Simulation summary

1. Ba2Pd6ZnGa in C2/m, no. 12: DFT-r2SCAN volume 22 Å³/atom
2. UAuGe in P63/mmc: DFT-r2SCAN volume 22 Å³/atom; vs experimental value: volume 21.16 Å³/atom (diffraction)